Task: estimate the DFT (LDA) result for ReSeTe in P-6m2 (remark: doubtful: it includes the strain energy of another functional's geometry).
Answer: formation enthalpy 0.06 eV/atom

Task: estimate the PET-OMAD-S+D3(BJ) (machine-learned potential) result for delafossite CuScO2 in R-3m.
Answer: mean atomic volume 12.3 Å^3/atom
As measured, it has a volume of 12.75 Å³/atom (diffraction).

Q: What does DFT-PBE give for trigonal HfSiC2 in P3m1 (-1.5% biaxial strain in the (0001) plane)?
A: The cell length a is 3.265 Å, the unit-cell parameter c is 16.83 Å, the mass per unit volume is 7.395 g/cm3, the mean nearest-neighbour distance is 1.991 Å, the minimum first-shell distance around Si is 1.886 Å and the first-shell Si bond distance (max.) is 1.980 Å.

Q: What does hybrid DFT (HSE06) give for orthorhombic BAlPSb in Pmm2?
A: The calculated energy gap is 0.00 eV.

Task: estimate the DFT-PBE result for orthorhombic ordered Ta0.75Nb0.25C in Cmmm.
Answer: mean atomic volume 11.2 Å^3/atom

Task: estimate the DFT-PBEsol result for orthorhombic CaGa2S4 in Cccm (remark: doubtful).
Answer: hole effective mass m_h* harmonically averaged over directions 0.717 mₑ

Task: estimate the DFT-PBEsol result for monoclinic LiFeP2O7 in P2_1 (-3% biaxial strain in the (001) plane).
Answer: maximum spin magnetic moment on a single atom 4.069 μ_B, ΔE vs. the undeformed cell 8.412 meV/atom and ⟨σ_∥⟩ (tension positive) -3.517 GPa
Experimentally, unstrained LiFeP2O7 (P21) has an ordered moment of 4.6 μB (for Fe, at 1.5 K).

Task: estimate the SevenNet-0 (machine-learned potential) result for monoclinic ordered Cd0.75Zn0.25S0.5Se0.5 in Pm (-2.4% biaxial strain in the (001) plane).
Answer: mean atomic volume 25.7 Å^3/atom